First-principles data

rock-salt VC (Fm-3m), at 12 GPa | LDA | volume 8.3 Å³/atom; vs lab value: VC (Fm-3m) at ambient pressure: volume 9.14 Å³/atom (diffraction)
lanthanum scandium aluminum oxide LaScAl2O6 (I-42m, no. 121) | PBEsol | hole mass (harmonic mean over directions) 1.008 m_e
scandium tantalum oxide ScTaO4 (I-4m2, no. 119), lattice parameters set to YTaO4 values | HSE06 | calculated smallest direct gap 4.229 eV
nickel gallium arsenide Ni2GaAs (Pmn21, no. 31), uniaxial ε_[010] = +2%, ε_⊥ = 0 | PBE | calculated band gap 0.00 eV